Crystal, Space group, System, Functional, Remark, Result, measured
Cd3MgS3Te, P3m1, at 4 GPa, DFT-HSE06, -, calculated minimum direct band gap 1.134 eV, -
copper antimony disulfide, Pnma, P = 3 GPa, GW (G0W0 from PBEsol), -, calculated minimum direct band gap 1.446 eV; median of the optical transition energies 3.692 eV, "CuSbS2 (Pnma) at ambient pressure: smallest direct gap 1.6 eV (300 K, optical absorption)"
MgP2O6, P-31m, -, DFT-HSE06, -, calculated minimum direct band gap 8.797 eV; VRH shear modulus G 124.0 GPa; aggregate Young's modulus Y (VRH) 305.7 GPa; elastic stiffness c11 541.6 GPa; elastic stiffness c12 162.7 GPa; elastic stiffness c13 55.17 GPa, -
Ga2Ba3O6, I4/mmm, -, DFT-HSE06, -, calculated minimum direct band gap 2.923 eV; m_h* (harmonic average over directions) 1.182 mₑ, -
CdMgSeTe, R3m, "+2% (10-10) biaxial strain, out-of-plane dimension fixed", evGW0@PBEsol, -, calculated minimum direct band gap 1.746 eV, -
PbIrNb, F-43m, -, DFT-HSE06, -, calculated minimum direct band gap 1.908 eV; VRH shear modulus G 66.09 GPa; aggregate Young's modulus Y (VRH) 176.8 GPa; elastic stiffness c11 271.3 GPa; elastic stiffness c12 136.6 GPa; elastic stiffness c44 65.25 GPa, -
MgAg2SiO4, I-4, P = 2 GPa, DFT-HSE06, -, calculated minimum direct band gap 2.824 eV, -
Pb2GeMgTe4, Cmmm, -, DFT-HSE06, -, calculated minimum direct band gap 1.053 eV, -
Bi2ScNaO6, R3, -, TM, doubtful: the cell isn't fully relaxed, calculated minimum direct band gap 0.797 eV, -
HfAg3NaTe4, P-43m, -, DFT-HSE06, -, calculated minimum direct band gap 3.007 eV, -
Al3InSTe5, Cm, -, BEEF-vdW, -, calculated minimum direct band gap 1.093 eV, -
Ca2BaNP, P4/mmm, -, HSE12s, -, calculated minimum direct band gap 0.508 eV, -
chalcopyrite cadmium silicon arsenide, -, -, DFT-HSE06, -, calculated minimum direct band gap 1.478 eV; m_h* (harmonic average over directions) 0.181 mₑ, band gap 1.55 eV
La2BaO4, Cmcm, -, DFT-HSE06, -, calculated minimum direct band gap 3.932 eV, -
Li8AgAuBr6, Immm, -, DFT-HSE06, -, calculated minimum direct band gap 1.276 eV, -
HgAuCsSe2, Cmme, -, GW (G0W0 from HSE06), -, calculated minimum direct band gap 2.835 eV, -